{"formula": "selenium", "sg": "R-3m, #166", "case": "at 8 GPa", "xc": "rVV10", "volume per atom [Å^3/atom]": 22.3, "experimental value": "Se (P21/c) at ambient pressure: volume = 28.47 Å³/atom (173 K, diffraction)"}
{"formula": "BaRhSbO6", "sg": "P-31c, #163", "case": "cell parameters taken from BaRhBiO6", "xc": "r²SCAN", "net spin moment [Bohr magnetons per atom]": 0.22}
{"formula": "WMoAuAl5", "sg": "Pmm2, #25", "xc": "HSE06", "near-Fermi-level density of states (DOS, window half-width ≈ 0.2 eV) [states/eV per atom]": 0.106, "G_VRH [GPa]": 101.3, "Young's modulus (Voigt–Reuss–Hill average) [GPa]": 252.3, "ν_H": 0.245, "speed of sound (longitudinal, polycrystalline) [km s⁻¹]": 5.966, "shear sound speed (polycrystalline) [km s⁻¹]": 3.465}
{"formula": "Cu5BiO5", "sg": "C2/m, #12", "xc": "PBEsol", "near-Fermi-level density of states (DOS, window half-width ≈ 0.4 eV) [states/eV per atom]": 0.577}
{"formula": "TaWIr6", "sg": "P-6m2, #187", "xc": "LDA", "near-Fermi-level density of states (DOS, window half-width ≈ 0.2 eV) [states/eV per atom]": 0.481}
{"formula": "Rb2LiAlH6", "sg": "Fm-3m", "xc": "r²SCAN", "formation enthalpy [eV/atom]": -0.33}
{"formula": "Al3NbMo4", "sg": "P4/mmm, #123", "case": "biaxially strained by -1.5% in the (100) plane", "xc": "PBEsol", "near-Fermi-level density of states (DOS, window half-width ≈ 0.2 eV) [states/eV per atom]": 0.610, "strain-induced change in total energy [meV atom⁻¹]": 9.749, "average in-plane stress (tensile positive) [GPa]": -6.680}
{"formula": "ordered Sr0.25Ca0.75Cu", "sg": "P3m1, #156", "case": "[1-100] axis strained uniaxially by -1%", "xc": "LDA", "near-Fermi-level density of states (DOS, window half-width ≈ 0.2 eV) [states/eV per atom]": 0.530}
{"formula": "Ta2GaC MAX phase", "sg": "P63/mmc", "xc": "PBEsol", "near-Fermi-level density of states (DOS, window half-width ≈ 0.2 eV) [states/eV per atom]": 0.380}
{"formula": "KNaZnO2", "sg": "C2/m, #12", "xc": "r²SCAN", "remark": "doubtful", "m_h* (harmonic average over directions) [m0]": 1.161}
{"formula": "Y2Sc2BiTe3", "sg": "Cmmm", "xc": "vdW-DF-cx", "formation enthalpy [eV/atom]": -1.19}
{"formula": "MgHf2C", "sg": "R3m, #160", "xc": "r2SCAN+rVV10", "near-Fermi-level density of states (DOS, window half-width ≈ 0.2 eV) [states/eV per atom]": 0.572, "average electron speed at the Fermi level [10⁵ m/s]": 3.749}
{"formula": "TaW5Mo4", "sg": "P4/mmm", "xc": "r²SCAN", "formation enthalpy [eV/atom]": -0.04}
{"formula": "ordered Ga0.2Al0.8P0.8As0.2", "sg": "I-4, #82", "xc": "r²SCAN", "lattice constant a [angstrom]": 8.710, "c [angstrom]": 5.508, "density ρ [g cm⁻³]": 2.992, "mean NN distance [angstrom]": 2.376}
{"formula": "CaFeNiSi2", "sg": "I-4m2, #119", "case": "biaxially strained by -3% in the (001) plane", "xc": "HSE06", "calculated energy band gap [eV]": 0.00}
{"formula": "ordered Ga0.625Al0.375As", "sg": "R3m, #160", "case": "[11-20] axis strained uniaxially by +1%", "xc": "PET-MAD-S 1.6 (machine-learned potential)", "strain-induced change in total energy [meV atom⁻¹]": 0.725, "σ (uniaxial, tension positive) [GPa]": 1.023}
{"formula": "ordered Sr0.5Ca0.5MgAg2", "sg": "Pmm2, #25", "case": "biaxially strained by +1.2% in the (010) plane", "xc": "PET-MAD-S 1.6 (machine-learned potential)", "volume per atom [Å^3/atom]": 25.0}
{"formula": "Pb2GeCl6", "sg": "R-3m, #166", "xc": "r2SCAN+rVV10", "volume per atom [Å^3/atom]": 28.8}
{"formula": "ordered HgS0.5Se0.5", "sg": "Pmmn, #59", "xc": "r2SCAN+rVV10", "remark": "doubtful", "near-Fermi-level density of states (DOS, window half-width ≈ 0.2 eV) [states/eV per atom]": 0.418}
{"formula": "ZrPo", "sg": "P63/mmc, #194", "xc": "r²SCAN", "min. optical phonon freq. at Γ (imag. as negative) [cm⁻¹]": 75.97}
{"formula": "SbSe2", "sg": "C2/m, #12", "xc": "r2SCAN+D3(BJ)", "volume per atom [Å^3/atom]": 27.4}
{"formula": "IrNi5", "sg": "Cmmm", "xc": "r2SCAN-L", "calculated energy band gap [eV]": 0.00}
{"formula": "Pd5Ni4", "sg": "C2/m, #12", "xc": "PET-OMat-S (machine-learned potential)", "min. optical phonon freq. at Γ (imag. as negative) [cm⁻¹]": 78.94}
{"formula": "ordered Hf0.2Zr0.4Ti0.4O2", "sg": "R3m, #160", "case": "at 5 GPa", "xc": "r²SCAN", "calculated energy band gap [eV]": 2.24}